Computed values

Task: estimate the r2SCAN result for SbTi (P6/mmm, hexagonal).
Answer: calculated band gap 0.0 eV

As measured, Cl2O4Sr (Ccce) has a volume of 16.28 Å³/atom (293 K, diffraction).
Task: estimate the r2SCAN result for Cl<sub>2</sub>O<sub>4</sub>Sr (Cm, monoclinic).
Answer: volume 16 Å³ per atom

Q: What does PBEsol give for SrRh2P2 (I4/mmm)?
A: The resistivity at 300 K is 34 μΩ cm.

Task: estimate the r2SCAN result for Pt2Si (P-62m).
Answer: mean absorption of a small sphere in water from 700 to 1350 nm 3.3 μm² per μm³ and mean absorption of a small sphere in water from 400 to 700 nm 12.3 μm² per μm³

Task: estimate the r2SCAN result for Ta2TcMn (Fm-3m).
Answer: net magnetic moment 0.0 μB per atom

Q: What does HSE06+D3 give for cubic AsCa<sub>3</sub>I<sub>3</sub> (Pm-3m, cubic)?
A: The volume is 33 Å³ per atom.

Q: What does DD-RSH-CAM with spin-orbit coupling give for Au<sub>2</sub>BrCl (Pmma, orthorhombic)?
A: The calculated band gap is 3.2 eV.

Task: estimate the r2SCAN result for CuH<sub>6</sub>LiSr<sub>2</sub> (P4/mmm, tetragonal).
Answer: net magnetic moment 0.0 μB per atom

In the lab, AsCu3S4 (Pmn21) shows a smallest direct gap of 1.44 eV (optical and photocurrent spectra).
Q: What does HSE06 give for enargite AsCu<sub>3</sub>S<sub>4</sub>?
A: The calculated least direct gap is 0.97 eV.

Task: estimate the r²SCAN, from the optical spectrum result for SbSc<sub>2</sub> (P4/nmm, tetragonal).
Answer: plasma energy of the free electrons 2.92 eV

Task: estimate the r²SCAN+rVV10 result for RbAuI2 (C2/m).
Answer: volume 39 Å³ per atom

Q: What does Boltzmann equation in PET-OMat, on a structure that the potential relaxed and DFT didn't give for Cd<sub>2</sub>P<sub>2</sub>Yb (P-3m1, trigonal) (temperature: 300)?
A: The mean lattice thermal conductivity at 300 K by the Boltzmann equation in a learned potential is 2.13 W/(m K), the lattice thermal conductivity in its best direction at 300 K by the Boltzmann equation in a learned potential is 2.52 W/(m K), the lattice thermal conductivity in its worst direction at 300 K by the Boltzmann equation in a learned potential is 1.94 W/(m K), the ratio of the best direction's lattice thermal conductivity to the worst's at 300 K by the Boltzmann equation in a learned potential is 1.30, the mean lattice thermal conductivity with one isotope of each element at 300 K by the Boltzmann equation in a learned potential is 2.16 W/(m K) and the mean width of the phonons, as a share of their frequency, at 300 K by the Boltzmann equation in a learned potential is 2.9 %.

Task: estimate the HSE06 result for BeGeN2 (Pm).
Answer: formation energy -0.7 eV per atom

Q: What does r²SCAN+rVV10 give for HgKS<sub>3</sub>Sc (P2<sub>1</sub>/m, monoclinic)?
A: The density is 4.28 g/cm³, the energy above competing phases is 89 meV/atom and the cohesive energy is 3.88 eV/atom.

Task: estimate the HSE06 result for ClCsHg (P4/nmm, tetragonal).
Answer: volume 57 Å³ per atom

Task: estimate the an independent-particle absorption spectrum (r²SCAN, shifted to HSE06's gap) result for Cl<sub>2</sub>NbSe<sub>2</sub> (C2/m, monoclinic) (gap: HSE06, wavelength: 589, thickness: 500).
Answer: calculated height of the onset of absorption above the band gap 0.28 eV, refractive index at 589 nm 2.72 and birefringence at 589 nm 0.405

Task: estimate the r²SCAN+rVV10 result for CClS<sub>3</sub>Tl<sub>3</sub> (R3m, rhombohedral).
Answer: density 6.27 g/cm³, energy above competing phases 104 meV/atom and cohesive energy 3.53 eV/atom

Task: estimate the r2SCAN result for B<sub>3</sub>DyO<sub>6</sub> (C2, monoclinic) (remark: without LO-TO splitting).
Answer: highest zone-center phonon frequency 1493 cm⁻¹

Task: estimate the r2SCAN result for H<sub>7</sub>Ti<sub>3</sub> (P-3m1, trigonal).
Answer: calculated band gap 0.0 eV

Task: estimate the PBEsol result for BaCd<sub>4</sub>Mg<sub>4</sub> (I4/mmm, tetragonal) (wavelength: 800, thickness: 10).
Answer: chroma C* 2, share of sunlight that a flat surface absorbs 22 %, transmittance of daylight through a film 10 nm thick 26 %, width of the hyperbolic range of photon energy 0.00 eV and contrast of the reflectance between polarisations at 800 nm 4 points

Task: estimate the r2SCAN result for NiSbSr (I4<sub>1</sub>md, tetragonal).
Answer: net magnetic moment 0.0 μB per atom

Q: What does anisotropic Eliashberg theory in PBEsol give for ScNbRhH2 (P4/nmm)?
A: The superconducting temperature by anisotropic Eliashberg theory is 2.2 K.

Q: What does r2SCAN give for BaO<sub>8</sub>Re<sub>2</sub> (I4/m, tetragonal) (remark: without LO-TO splitting)?
A: The highest zone-center phonon frequency is 1020 cm⁻¹.

Task: estimate the r²SCAN+rVV10 with independent particles and HSE06's gap, where absorption reaches 1 per μm result for BaNiO2 (Cmcm).
Answer: photon energy at which absorption reaches 1 per μm 2.83 eV

In experiments on OTi3 (P-31c), the volume is 13.72 Å³/atom (diffraction).
Q: What does r2SCAN give for OTi<sub>3</sub> (R-3c, rhombohedral)?
A: The volume is 14 Å³ per atom.

Task: estimate the r2SCAN result for Cl<sub>2</sub>RbTl (Amm2, orthorhombic).
Answer: net magnetic moment 0.0 μB per atom

Q: What does r2SCAN give for Ca<sub>3</sub>HSn (Pm-3m, cubic)?
A: The resistivity at 300 K of a square wire 8 nm wide in r2SCAN is 46.8 μΩ cm.

Task: estimate the r2SCAN result for LiO<sub>8</sub>S<sub>2</sub>Sc (P-4, tetragonal).
Answer: electronic permittivity 2.23

Task: estimate the r²SCAN+rVV10 result for Br<sub>5</sub>In<sub>2</sub>RbTl<sub>2</sub> (P2, monoclinic).
Answer: calculated least direct gap 2.35 eV

Q: What does r2SCAN give for AcBIr (Cmce, orthorhombic)?
A: The volume is 20 Å³ per atom.

Q: What does r²SCAN+rVV10 give for LiSrP (Pnma)?
A: The density is 3.24 g/cm³, the energy above competing phases is -68 meV/atom and the cohesive energy is 3.53 eV/atom.

Task: estimate the HSE06 result for CdIn2Cl6 (P312).
Answer: calculated least direct gap 3.16 eV